Simulation summary

DFT-HSE06 predicts that CdGaAsS (R3m) has an E_form of -0.61 eV/atom.

r²SCAN+rVV10 predicts that BiSbAs2Se2 (#12) (remark: doubtful: it includes the strain energy of another functional's geometry) has an E_form of -0.13 eV/atom.

DFT-r2SCAN gives Cu2Pd3O8 (Imm2) an E_form of -0.43 eV/atom.

TM gives SrH2PbO2Br2 (#8) (remark: doubtful: it includes the strain energy of another functional's geometry) an E_form of -1.65 eV/atom.

rVV10 predicts that TaSn3S2Se6 (#10) has an E_form of -0.44 eV/atom.

WC predicts that Ca2Zn2S3O (#25) has an E_form of -1.51 eV/atom.

DFT-PBEsol gives Hf4MoPd (#123) an E_form of -0.24 eV/atom.

DFT-PBEsol gives Ta2Pd18In3Ga (#139) an E_form of -0.51 eV/atom.

DFT-PBEsol gives Ag3In (#139) an E_form of -0.07 eV/atom.

DFT-HSE06 gives Ca4Ir2Rh2AlGa (#5) an E_form of -0.66 eV/atom.

r²SCAN+D3(BJ) gives Te2SeSO8 (Cm) (remark: doubtful: it includes the strain energy of another functional's geometry) an E_form of -1.03 eV/atom.

OFR2 predicts that BaAuSbSe3 (#11) (remark: doubtful: it includes the strain energy of another functional's geometry) has an E_form of -0.84 eV/atom.

DFT-PBEsol predicts that Lu4Sc2Zn5Si (#8) has an E_form of -0.41 eV/atom.

When NaN3 (R-3m) is measured, the formation enthalpy is 0.0552 eV per atom (at 298 K). DFT (LDA) predicts that rhombohedral NaN3 (remark: doubtful: it includes the strain energy of another functional's geometry) has an E_form of -0.31 eV/atom.

DFT-HSE06 gives InGa3BP5 (#160) an E_form of -0.26 eV/atom.

DFT-HSE06 predicts that Li4IrO5 (#87) has an E_form of -1.40 eV/atom.

MS1 predicts that FeSN (#31) (remark: doubtful: it includes the strain energy of another functional's geometry) has an E_form of -0.11 eV/atom.

In the lab, V2O5 (Pmmn) shows a formation enthalpy of -1551 kJ/mol, or -2.296 eV/atom (orthorhombic, 298 K). DFT (LDA) predicts that alpha-V2O5 (remark: doubtful: it includes the strain energy of another functional's geometry) has an E_form of -2.52 eV/atom.

rMS-RPBEl gives Y5AuTe4 (#87) (remark: doubtful: it includes the strain energy of another functional's geometry) an E_form of -1.31 eV/atom.

DFT-HSE06 predicts that Cd3MgZn2Se5Te (#8) has an E_form of -0.85 eV/atom.

DFT-r2SCAN predicts that HfZr5Ga2O2 (#38) has an E_form of -1.49 eV/atom.

As measured, NbNi (phase not stated) has a formation enthalpy of -45.2 kJ/mol, or -0.234 eV/atom. DFT-PBEsol gives NbNi (#123) an E_form of -0.17 eV/atom.

optB88-vdW predicts that Ti2Co3Ir2Pt (C2/m) has an E_form of -0.53 eV/atom.

PET-OMat-S+D3(BJ) (machine-learned potential) gives Bi2Sb4SeTe8 (Cm) an E_form of -0.17 eV/atom.